## orthorhombic NO2SbSr (#46)
evGW@r2SCAN results
calculated electronic band gap: 1.4 eV

## monoclinic CdCs2F6K (#12)
SevenNet-0 (machine-learned potential) results
V/N: 22 A^3/atom

## tetragonal CaS4Sr3 (#123)
M11-L results
remark: doubtful
electron effective mass m*: 0.48 m_0

## cubic InLaMgZn (#216)
DFT-HSE06 results
formation enthalpy: -0.4 eV per atom

## tetragonal AuBS2 (#122)
vdW-DF2 results
calculated smallest valence-to-conduction band gap at the same k-point: 1.132 eV

## tetragonal Mg2Pd2Y (#139)
DFT (LDA) results
V/N: 19 A^3/atom

## tetragonal Co2RuV (#123)
HISS results
V/N: 11 A^3/atom

## orthorhombic AgCd3Ta6 (#38)
SCAN+rVV10 results
calculated electronic band gap: 0.0 eV

## hexagonal CaNiSi2 (#194)
SOGGA results
N(E) within ~0.2 eV of E_F: 0.321 states/eV per atom

## NaInBr4 (I-4)
DFT-r2SCAN results
remark: without LO-TO splitting
ω_max(Γ): 230 1/cm

## rhombohedral Hg5Se2Te3 (#160), [1-100] axis strained by +1.5%, remaining dimensions unchanged
Stillinger-Weber (force field) results
strain energy: 1.499 meV atom⁻¹
stress along the uniaxial loading direction (positive for tension): 1.012 GPa

## trigonal BrCaNSr (#164), with the lattice vectors of SrCaNI
PBE0 results
calculated smallest valence-to-conduction band gap at the same k-point: 3.415 eV

## tetragonal CdO2Zn (#115)
DFT-r2SCAN results
lowest ω_opt(Γ) (< 0 if imaginary): 96.94 1/cm
direction-averaged lattice contribution to the thermal conductivity at room temperature: 17.29 W/(m·K)
basal-plane (⊥ c) lattice thermal conductivity at room temperature: 19.73 W/(m·K)
isotropic average of the lattice thermal conductivity tensor at room temperature in the absence of isotopic disorder: 18.27 W/(m·K)

## tetragonal GeLu4S4Si3 (#121)
MACE-MPA-0 (machine-learned potential) results
transverse acoustic velocity v_T in polycrystalline form: 2.980 km/s
Debye temperature from elastic constants: 370.7 K

## 1T-PdSe2 (#164), under 20 GPa pressure
HSE12s results
V/N: 16 A^3/atom
lab value: PdSe2 (Pbca) at ambient pressure: volume 21.20 Å³/atom (diffraction)

## rhombohedral ClF6Li (#148)
DFT-PBEsol results
remark: doubtful
lowest ω_opt(Γ) (< 0 if imaginary): -109.2 1/cm